Task: estimate the PBEsol result for Ru4RhCo3 (Pmm2) (+1% biaxial strain in the (001) plane).
Answer: lattice constant a 2.662 Å, lattice constant b 4.155 Å, lattice constant c 8.961 Å, density 11.46 g/cm³, mean distance to the nearest neighbour 2.553 Å and shortest distance from Co to its first shell of neighbours 2.531 Å

Measurements on CsPbBr1.5Cl1.5 (alloy, Pnma) at ambient pressure find a band gap of 2.6 eV (diffuse reflectance).
Q: What does HSE06@PBE give for Cs2Pb2Cl3Br3 (P4mm) (at 2 GPa)?
A: The calculated band gap is 2.62 eV.

Q: What does SCAN give for zinc blende InN (+2% uniaxial strain along [111])?
A: The energy relative to the unstrained cell is 3.873 meV/atom and the uniaxial stress, positive in tension is 4.109 GPa.

Task: estimate the r2SCAN result for LiPd7 (Fm-3m).
Answer: bulk modulus 162 GPa